Task: estimate the r2SCAN result for L12 TmAl$_3$.
Answer: pressure shift rate of the highest-frequency vibrational mode 5.6 cm-1/GPa, −d ln ω$_{max}$/d ln V 1.68, min. Grüneisen γ (modes ≥ 50 cm-1) 1.49 and incompressibility 87 GPa

In experiments on GaS (P63/mmc), the bulk modulus is 37 GPa.
Task: estimate the r²SCAN+rVV10 result for GaS [#160].
Answer: pressure shift rate of the highest-frequency vibrational mode 5.1 cm-1/GPa, −d ln ω$_{max}$/d ln V 0.40, min. Grüneisen γ (modes ≥ 50 cm-1) 0.17 and incompressibility 29 GPa

Q: What does r2SCAN give for B20 RuGe?
A: The pressure shift rate of the highest-frequency vibrational mode is 1.9 cm-1/GPa, the −d ln ω$_{max}$/d ln V is 1.21, the min. Grüneisen γ (modes ≥ 50 cm-1) is 0.7 and the incompressibility is 186 GPa.

Q: What does r2SCAN give for Zn$_2$Si$_2$SbAs$_3$ [#5]?
A: The pressure shift rate of the highest-frequency vibrational mode is 6.5 cm-1/GPa, the −d ln ω$_{max}$/d ln V is 1.20, the min. Grüneisen γ (modes ≥ 50 cm-1) is -1.1 and the incompressibility is 71 GPa.

Q: What does r2SCAN give for BaSnSi3O9 [P-6c2]?
A: The pressure shift rate of the highest-frequency vibrational mode is 7.3 cm-1/GPa, the −d ln ω$_{max}$/d ln V is 0.78, the min. Grüneisen γ (modes ≥ 50 cm-1) is -1.8 and the incompressibility is 119 GPa.

Q: What does r2SCAN give for NiGa$_5$ [#140]?
A: The pressure shift rate of the highest-frequency vibrational mode is 4.6 cm-1/GPa, the −d ln ω$_{max}$/d ln V is 1.51, the min. Grüneisen γ (modes ≥ 50 cm-1) is 1.2 and the incompressibility is 89 GPa.

Task: estimate the r2SCAN result for CaY$_2$S$_4$ [#62].
Answer: pressure shift rate of the highest-frequency vibrational mode 5.2 cm-1/GPa, −d ln ω$_{max}$/d ln V 1.01, min. Grüneisen γ (modes ≥ 50 cm-1) -0.9 and incompressibility 66 GPa

Task: estimate the r²SCAN+rVV10 result for Ag$_2$HgSiTe$_4$ [#121].
Answer: pressure shift rate of the highest-frequency vibrational mode 8.3 cm-1/GPa, −d ln ω$_{max}$/d ln V 1.14, min. Grüneisen γ (modes ≥ 50 cm-1) -0.2 and incompressibility 48 GPa

Q: What does r2SCAN give for C15 Laves phase BaPd$_2$ [#227]?
A: The pressure shift rate of the highest-frequency vibrational mode is 6.8 cm-1/GPa, the −d ln ω$_{max}$/d ln V is 2.99, the min. Grüneisen γ (modes ≥ 50 cm-1) is 0.3 and the incompressibility is 81 GPa.

Task: estimate the r2SCAN result for HoFe2B2 (holmium iron boride) [I4/mmm].
Answer: pressure shift rate of the highest-frequency vibrational mode 4.7 cm-1/GPa, −d ln ω$_{max}$/d ln V 1.09, min. Grüneisen γ (modes ≥ 50 cm-1) 0.14 and incompressibility 129 GPa

Task: estimate the r2SCAN result for Sr$_6$CaHf(BO$_3$)$_6$ [#148].
Answer: pressure shift rate of the highest-frequency vibrational mode 2.3 cm-1/GPa, −d ln ω$_{max}$/d ln V 0.11 and incompressibility 68 GPa

Q: What does r²SCAN+U give for La3Ni2O6 [I4/mmm]?
A: The pressure shift rate of the highest-frequency vibrational mode is 3.3 cm-1/GPa, the −d ln ω$_{max}$/d ln V is 0.93, the min. Grüneisen γ (modes ≥ 50 cm-1) is 0.93 and the incompressibility is 138 GPa.

Q: What does r²SCAN+U give for Mn5O8 [C2/m]?
A: The pressure shift rate of the highest-frequency vibrational mode is 3.9 cm-1/GPa, the −d ln ω$_{max}$/d ln V is 0.86, the min. Grüneisen γ (modes ≥ 50 cm-1) is 0.58 and the incompressibility is 155 GPa.

Task: estimate the r2SCAN result for BaNiSn$_3$ [#107].
Answer: pressure shift rate of the highest-frequency vibrational mode 7.3 cm-1/GPa, −d ln ω$_{max}$/d ln V 2.35, min. Grüneisen γ (modes ≥ 50 cm-1) 1.2 and incompressibility 62 GPa

Task: estimate the r2SCAN result for BaBiSbO$_6$ [#163].
Answer: pressure shift rate of the highest-frequency vibrational mode 5.5 cm-1/GPa, −d ln ω$_{max}$/d ln V 0.67, min. Grüneisen γ (modes ≥ 50 cm-1) -0.8 and incompressibility 78 GPa

Task: estimate the r2SCAN result for K$_2$Li$_{14}$Zr$_3$O$_{14}$ [#71].
Answer: pressure shift rate of the highest-frequency vibrational mode 10.5 cm-1/GPa, −d ln ω$_{max}$/d ln V 1.24, min. Grüneisen γ (modes ≥ 50 cm-1) -0.8 and incompressibility 88 GPa

Q: What does r2SCAN give for BaBe$_2$(BO$_3$)$_2$ [#70]?
A: The pressure shift rate of the highest-frequency vibrational mode is 5.2 cm-1/GPa, the −d ln ω$_{max}$/d ln V is 0.31, the min. Grüneisen γ (modes ≥ 50 cm-1) is -0.32 and the incompressibility is 82 GPa.

Q: What does r²SCAN+rVV10 give for Cu(AsF$_6$)$_2$ [#2]?
A: The pressure shift rate of the highest-frequency vibrational mode is 3.1 cm-1/GPa, the −d ln ω$_{max}$/d ln V is 0.11, the min. Grüneisen γ (modes ≥ 50 cm-1) is 0.08 and the incompressibility is 27 GPa.

In experiments on BeS (F-43m), the bulk modulus is 105 GPa.
Q: What does r2SCAN give for BeS [#186]?
A: The pressure shift rate of the highest-frequency vibrational mode is 6.5 cm-1/GPa, the −d ln ω$_{max}$/d ln V is 0.95, the min. Grüneisen γ (modes ≥ 50 cm-1) is -0.2 and the incompressibility is 97 GPa.

Task: estimate the r2SCAN result for BaPd [Cmcm].
Answer: pressure shift rate of the highest-frequency vibrational mode 4.4 cm-1/GPa, −d ln ω$_{max}$/d ln V 1.30, min. Grüneisen γ (modes ≥ 50 cm-1) 0.2 and incompressibility 33 GPa

Q: What does r2SCAN give for Heusler Rh$_2$MnGe [#225]?
A: The pressure shift rate of the highest-frequency vibrational mode is 2.4 cm-1/GPa, the −d ln ω$_{max}$/d ln V is 1.97, the min. Grüneisen γ (modes ≥ 50 cm-1) is 1.97 and the incompressibility is 208 GPa.

Q: What does r2SCAN give for YbHg3 [P63/mmc]?
A: The pressure shift rate of the highest-frequency vibrational mode is 4.7 cm-1/GPa, the −d ln ω$_{max}$/d ln V is 2.30, the min. Grüneisen γ (modes ≥ 50 cm-1) is 2.2 and the incompressibility is 51 GPa.

Task: estimate the r2SCAN result for Sr$_3$Au$_2$ [#148].
Answer: pressure shift rate of the highest-frequency vibrational mode 3.7 cm-1/GPa, −d ln ω$_{max}$/d ln V 0.80, min. Grüneisen γ (modes ≥ 50 cm-1) 0.5 and incompressibility 29 GPa

Task: estimate the r2SCAN result for Ba3Gd2O7 [I4/mmm].
Answer: pressure shift rate of the highest-frequency vibrational mode 10.4 cm-1/GPa, −d ln ω$_{max}$/d ln V 1.96, min. Grüneisen γ (modes ≥ 50 cm-1) 0.11 and incompressibility 95 GPa

Task: estimate the r2SCAN result for Pt$_2$B [#194].
Answer: pressure shift rate of the highest-frequency vibrational mode 5.5 cm-1/GPa, −d ln ω$_{max}$/d ln V 2.46, min. Grüneisen γ (modes ≥ 50 cm-1) 0.8 and incompressibility 231 GPa

Task: estimate the r2SCAN result for Y$_3$Bi$_5$O$_{12}$ [#217].
Answer: pressure shift rate of the highest-frequency vibrational mode 4.4 cm-1/GPa, −d ln ω$_{max}$/d ln V 0.48, min. Grüneisen γ (modes ≥ 50 cm-1) 0.46 and incompressibility 70 GPa

Task: estimate the r2SCAN result for DyAl$_3$ [#166].
Answer: pressure shift rate of the highest-frequency vibrational mode 1.5 cm-1/GPa, −d ln ω$_{max}$/d ln V 0.37, min. Grüneisen γ (modes ≥ 50 cm-1) 0.37 and incompressibility 78 GPa

Task: estimate the r2SCAN result for Ce3Tl [Pm-3m].
Answer: pressure shift rate of the highest-frequency vibrational mode 2.1 cm-1/GPa, −d ln ω$_{max}$/d ln V 0.80, min. Grüneisen γ (modes ≥ 50 cm-1) 0.2 and incompressibility 40 GPa

When CuMnO2 (C2/m) is measured, the bulk modulus is 116 GPa (monoclinic distorted delafossite, powder, synchrotron XRD in diamond anvil cell).
Q: What does r²SCAN+U give for monoclinic CuMnO$_2$?
A: The pressure shift rate of the highest-frequency vibrational mode is 4.9 cm-1/GPa, the −d ln ω$_{max}$/d ln V is 0.80, the min. Grüneisen γ (modes ≥ 50 cm-1) is -0.31 and the incompressibility is 112 GPa.

Task: estimate the r2SCAN result for Sr2Cu2ZnO2Se2 [I4/mmm].
Answer: pressure shift rate of the highest-frequency vibrational mode 8.9 cm-1/GPa, −d ln ω$_{max}$/d ln V 1.37, min. Grüneisen γ (modes ≥ 50 cm-1) 0.73 and incompressibility 77 GPa

Task: estimate the r2SCAN result for Ni$_2$PtSi$_4$ [#166] (remark: In frozen waves, with the same functional and other k-points, the mode nearest to the one at 252 cm⁻¹ lies at 237, so that frequency is doubtful).
Answer: pressure shift rate of the highest-frequency vibrational mode 3.9 cm-1/GPa, −d ln ω$_{max}$/d ln V 1.82, min. Grüneisen γ (modes ≥ 50 cm-1) 1.63 and incompressibility 181 GPa

Q: What does r2SCAN give for Sr$_2$CuGaO$_3$S [#129]?
A: The pressure shift rate of the highest-frequency vibrational mode is 4.0 cm-1/GPa, the −d ln ω$_{max}$/d ln V is 0.63, the min. Grüneisen γ (modes ≥ 50 cm-1) is 0.58 and the incompressibility is 103 GPa.